revPBE gives a 2D form of ZrVSe₄ (+3.6% equibiaxial in-plane strain) a calculated band gap of 0.00 eV.
PET-OMat-S (machine-learned potential) gives VTa3Si4 (Pmmm) a volume of 15.3 Å³/atom.
HSE06@PBE gives BePdF6 (R-3) (-1.2% biaxial strain in the (0001) plane) a calculated band gap of 3.66 eV.
vdW-DF-cx gives AgPdK₂F₆ (Fm3̄m, cubic) a volume of 15.9 Å³/atom.
PET-OMat-S (machine-learned potential) gives Au₇V (Fm3̄m, cubic) a longitudinal speed of sound in a polycrystal of 3.026 km/s, a transverse speed of sound in a polycrystal of 0.986 km/s and an elastic Debye temperature of 128.1 K.
DFT (PBE) predicts that beta-tin Si (I4₁/amd, tetragonal) has a density of states within about 0.2 eV of the Fermi level of 0.357 states/eV per atom and a mean Fermi velocity of 12.54 10⁵ m/s.
MACE-MPA-0 (machine-learned potential) gives Ti₂LaKO₆ (Amm2, orthorhombic) a lowest optical phonon at the zone centre (negative if imaginary) of 58.36 cm⁻¹.
DFT (PBE) gives MnMgGe₄ (I4/mcm, tetragonal) a magnetic moment of 0.07 μB/atom.
optB88-vdW gives CsCl-type SiRu (Pm3̄m, cubic) a volume of 12.9 Å³/atom.
PET-OMat-S (machine-learned potential) predicts that Sb₄Bi₃Br₃ (C2/m, monoclinic) has a formation energy of -0.12 eV/atom.
rev-vdW-DF2 predicts that Pb₄C₃Ge (Pmm2, orthorhombic) has a density of states within about 0.2 eV of the Fermi level of 0.463 states/eV per atom.
DFT (PBEsol) gives CaFe2PAs (I4mm) (-1% uniaxial strain along [100]) a density of states within about 0.2 eV of the Fermi level of 0.482 states/eV per atom, an energy relative to the unstrained cell of 1.111 meV/atom and a uniaxial stress, positive in tension of -2.200 GPa.
Experimentally, TaYO4 (P2/c) has a band gap of 5.1 eV (powder, absorption edge and luminescence excitation). HSE06 hybrid DFT gives TaYO₄ (Cmmm, orthorhombic) a calculated band gap of 3.88 eV.
DFT (PBE) gives WMoAl10 (P312) a lattice constant a of 4.912 Å, a lattice constant c of 8.885 Å, a density of 4.916 g/cm³ and a mean distance to the nearest neighbour of 2.754 Å.
SevenNet-0 (machine-learned potential) predicts that WTiC₂ (P4/mmm, tetragonal) has a formation energy of -0.55 eV/atom.
DFT (PBE) gives Mo₂Ti₂C₃Si (P6₃/mmc, hexagonal) (biaxially strained by -2.4% in the (0001) plane, cell otherwise fixed) a mean distance to the nearest neighbour of 2.167 Å, a shortest distance from Ti to its first shell of neighbours of 2.056 Å and a longest distance from Ti to its first shell of neighbours of 2.056 Å.
DFT-LDA predicts that TiMo (Cmmm) (remark: without LO-TO splitting) has a highest zone-center phonon of 239 cm-1.
DFT (PBEsol) predicts that Sc₂Te₂Se (I4̄m2, tetragonal) has a calculated band gap of 0.00 eV.
r2SCAN meta-GGA predicts that Hf₃Ge₂ (P4/mbm, tetragonal) (uniaxially strained by +1.2% along [110]) has a volume of 18.8 Å³/atom.
PET-OMAD-S (machine-learned potential) gives LiSbS3 (R3c) a shear modulus (Hill average) of 25.09 GPa, a Young's modulus (Hill average) of 64.35 GPa, an elastic constant C11 of 76.21 GPa, an elastic constant C12 of 24.79 GPa, an elastic constant C13 of 38.93 GPa and an elastic constant C33 of 92.36 GPa.
As measured, unstrained AlN (P63mc) has a static permittivity of 9 (approximate). DFT (PBE) gives AlN (uniaxial [112̄0] strain of -4.5%, laterally clamped) a static dielectric constant of 8.3.
DFT (PBE) predicts that a 2D form of SnSe₂ (+2.4% equibiaxial in-plane strain) has an ionization potential of 6.24 eV.
r2SCAN meta-GGA predicts that Ba2ScTaO6 (P4/mmm) (-3.6% biaxial strain in the (001) plane) (remark: without LO-TO splitting) has a highest zone-center phonon of 705 cm-1.
HSE06@PBE gives a 2D form of MoSe₂ (+2% equibiaxial in-plane strain) a calculated smallest direct gap of 1.671 eV.